La2O2(SO4) (C2/c); DFT (r2SCAN); electron Fröhlich coupling constant α 4.50; binding energy of the large electron polaron 266.4 meV; Fröhlich polaron coupling constant α_h of valence-band holes 7.46; high-frequency dielectric constant ε_∞ used in the polaron model 3.58; static dielectric constant used in the polaron calculation 14.6; mean longitudinal optical phonon energy ħω_LO 55 meV
TlTeF5 (Pbcm); DFT (r2SCAN); mean atomic volume 19 Å³/atom [experiment: TlTeF5 (Pnma): volume 17.93 Å³/atom (diffraction)]
CsMoO3(OH) (P21/c); hybrid DFT (HSE06); calculated smallest valence-to-conduction band separation at the same k-point 5.92 eV; density 3.57 g/cm³
NdMg2Ni (Cmcm, No. 63), (010) surface; RPBE; RPBE molecular adsorption energy of N2 -0.41 eV